DFT results

Crystal, Symmetry, Functional, V/N [Å³ per atom], measured
LiTl3U3Se8, R-3m, r²SCAN+rVV10, 30.0, -
monoclinic Ca₂GaBiP, No. 11, r²SCAN+rVV10, 27.4, -
tetragonal Li₂BaS₂, No. 139, DFT-r2SCAN, 20.3, -
orthorhombic Ti₄Mn₂Si₅, No. 72, DFT-r2SCAN, 13.8, -
cubic Sc₂MgAl, No. 225, DFT-r2SCAN, 20.8, -
tetragonal CaRh₂GaGe, No. 107, DFT-r2SCAN, 18.0, -
cubic Ba₂NiWO₆, No. 225, r²SCAN+U, 13.2, volume 13.11 Å³/atom (diffraction)
tetragonal V₄MnRu, No. 123, DFT-r2SCAN, 13.1, -
tetragonal HfPtAg, No. 129, DFT-r2SCAN, 17.9, -
hexagonal LaV₆Sn₆, No. 191, DFT-r2SCAN, 20.0, -
monoclinic Ca₁₆Mg₁₂Pd, No. 8, DFT-r2SCAN, 32.2, -
Ce4Mg5Ge6, Cmc21, DFT-r2SCAN, 24.0, -
Y6Ag5Ga, Cmmm, DFT-r2SCAN, 23.7, -
trigonal ZrTiSnC, No. 164, DFT-r2SCAN, 16.5, -
orthorhombic Cu₅PSe₄Cl₂, No. 38, DFT-r2SCAN, 19.3, -
rhombohedral BaSrPdIn, No. 160, r²SCAN+rVV10, 38.8, -